First-principles data

We ran HSE06 hybrid DFT on a neutral Te vacancy (site 5 of 9) in Zn10STe9 [P1] (40-atom cell) and found that its calculated widest gap near the Fermi level is 1.591 eV and its calculated gap between filled and empty levels is 1.591 eV.
We ran CAM-B3LYP on the neutral Sr vacancy (V_Sr) in KSrBr₃ [R-3, #148] (30-atom cell) and found that its calculated widest gap near the Fermi level is 6.058 eV and its calculated gap between filled and empty levels is 6.058 eV.
In the lab, LiInS2 (Pna21) shows a band gap of 3.72 eV (orthorhombic wurtzite-type (beta-NaFeO2 type), single crystal, 80 K, optical absorption edge). When orthorhombic lithium indium sulfide is calculated with M06-2X, the calculated widest gap near the Fermi level is 5.653 eV and the calculated gap between filled and empty levels is 5.653 eV.
When a Ge substitutional on Sn (Ge_Sn) in MgPbSnS₃ [P3m1, #156] (1 in 4) is calculated with r2SCAN+rVV10, the calculated widest gap near the Fermi level is 0.398 eV and the calculated gap between filled and empty levels is 0.398 eV.
When ScGa₃Al₂N₆ [P-4m2, #115] is calculated with HSE06 hybrid DFT, the calculated widest gap near the Fermi level is 3.646 eV and the calculated gap between filled and empty levels is 3.646 eV.
As measured, BaTiO3 (P4mm) has a band gap of 3.4 eV. When tetragonal BTO [P4mm, #99] is calculated with r2SCAN meta-GGA, the calculated widest gap near the Fermi level is 2.227 eV and the calculated gap between filled and empty levels is 2.227 eV.
We ran HSE06 hybrid DFT on Te substituting for Sb in Ga2Al2P3Sb [Amm2] (1 in 4) and found that its calculated widest gap near the Fermi level is 0.947 eV and its calculated gap between filled and empty levels is 0.000 eV.
When a Hf substitutional on Sb (Hf_Sb) (site 2 of 2) in GST124 [R3m, #160] (1 in 8) is calculated with HSE06 hybrid DFT, the calculated widest gap near the Fermi level is 0.470 eV and the calculated gap between filled and empty levels is 0.000 eV.
When a Zn substitutional on In (Zn_In) in InGaSeTe [P6₃mc, #186] (1 in 8) is calculated with HSE06+D3(BJ) (remark: doubtful), the calculated widest gap near the Fermi level is 0.766 eV, the net spin moment of the cell is 0.500 μB and the largest spin moment on one atom is 0.060 μB.
We ran PBE0 on a neutral Cr vacancy in Ba3CrO5 [I4/mcm] (36-atom cell) (remark: doubtful) and found that its calculated widest gap near the Fermi level is 1.475 eV.
Experimentally, undoped Pb2Ti4O9F2 (C2/m) has a band gap of 3.0 eV (powder, UV-visible diffuse reflectance). We ran DD-r2SCANH on a neutral Pb interstitial in Pb2Ti4O9F2 [C2/m] (34-atom cell) and found that its calculated widest gap near the Fermi level is 2.764 eV and its calculated gap between filled and empty levels is 0.588 eV.
We ran r2SCAN+rVV10 on a Ti substitutional on Lu (Ti_Lu) in KLi₂LuSb₂ [P-3m1, #164] (1 in 4) (remark: doubtful: the moment doesn't fit the electron count, so bands are partly filled on this k-mesh) and found that its calculated widest gap near the Fermi level is 0.445 eV and its calculated gap between filled and empty levels is 0.000 eV.
We ran HSE06+D3(BJ) on the neutral Zr self-interstitial (Zrᵢ) in ordered ZrBr₂.₅Cl₀.₅ [Amm2, #38] (32-atom cell) (remark: doubtful) and found that its calculated widest gap near the Fermi level is 0.213 eV.
When an As substitutional on Te (As_Te) in MgCd₂HgTe₄ [I-4, #82] (1 in 16) is calculated with HSE06 hybrid DFT (remark: doubtful: the cells may be in different spin or electronic states, so their differences needn't come from the stated change), the calculated widest gap near the Fermi level is 1.200 eV.
When a S substitutional on O (S_O) in Ca₃BSbO₃ [P6₃/mmc, #194] (1 in 18) is calculated with r2SCAN+D3(BJ)-ATM, the calculated widest gap near the Fermi level is 2.505 eV and the calculated gap between filled and empty levels is 2.505 eV.
We ran HSE06 hybrid DFT on CrMoF₆ [R-3, #148] and found that its calculated widest gap near the Fermi level is 3.058 eV, its calculated gap between filled and empty levels is 3.058 eV and its largest spin moment on one atom is 2.616 μB.
When a Sn substitutional on Sb (Sn_Sb) in Ba₂SrSb₂ [P-3m1, #164] (1 in 12) is calculated with HSE06 hybrid DFT, the calculated widest gap near the Fermi level is 0.467 eV and the calculated gap between filled and empty levels is 0.000 eV.
In the lab, undoped AgSbO3 (phase not stated) shows a band gap of 2.3 eV. When a Bi substitutional on Sb (Bi_Sb) in silver antimonate [C2/m, #12] (1 in 6) is calculated with HSE06 hybrid DFT, the calculated widest gap near the Fermi level is 1.519 eV and the calculated gap between filled and empty levels is 1.519 eV.
When Sr₅LuO₁₂ [Cm, #8] (close pair) is calculated with rMS-RPBEl, the calculated widest gap near the Fermi level is 3.103 eV and the calculated gap between filled and empty levels is 3.103 eV.
We ran r2SCAN meta-GGA on Sn₃PtS₇Se [Cm, #8] and found that its calculated widest gap near the Fermi level is 1.069 eV and its calculated gap between filled and empty levels is 1.069 eV.
In the lab, K2SrTa2O7 (I4/mmm) shows an optical gap of 3.8 eV (roughly, at an unstated temperature, by diffuse reflectance, on a powder). When K2SrTa2O7 [I4/mmm] is calculated with optB88-vdW, the calculated widest gap near the Fermi level is 2.135 eV and the calculated gap between filled and empty levels is 2.135 eV.
We ran TASK on a Te substitutional on I (Te_I) in Ca₂BiI [R-3m, #166] (1 in 7) and found that its calculated widest gap near the Fermi level is 1.911 eV and its calculated gap between filled and empty levels is 0.000 eV.
We ran HSE06+D3(BJ) on the neutral S vacancy (V_S) (site 4 of 6) in TiSn₃S₆Se₂ [P3m1, #156] (36-atom cell) (remark: doubtful) and found that its calculated widest gap near the Fermi level is 0.604 eV.
When H₆NC₂OCl [P2₁/m, #11] is calculated with HSE06+D3(BJ), the calculated widest gap near the Fermi level is 5.882 eV and the calculated gap between filled and empty levels is 5.882 eV.